DFT results

compound; symmetry; measured; theory; bulk modulus B0 [GPa]
PTa3; P42/n; -; DFT-r2SCAN; 231
Sc2SiAs; Cmcm; -; DFT-r2SCAN; 95
Co2CuLi2O6; C2/m; -; DFT-r2SCAN; 120
GdNaO4Ti; Pbcm; -; r²SCAN+U+rVV10; 121
Bi8IrO28Si7; P1; -; DFT-r2SCAN; 55
KNaO; P4/nmm; -; r²SCAN+rVV10; 45
DyN2Zr; R-3m; -; DFT-r2SCAN; 221
CuPdTe4; P2/m; -; DFT-r2SCAN; 62
Sc31RhAg32; Im-3m; -; DFT-r2SCAN; 89
Ag2CdSe8Sn3; R-3m; -; r²SCAN+rVV10; 60
cobaltkieserite (CoSO4·H2O); -; bulk modulus 53 GPa (single crystal, 295 K, single-crystal XRD in a diamond anvil cell); r²SCAN+U; 61
Ni2Pr3Sn7; Cmmm; -; DFT-r2SCAN; 76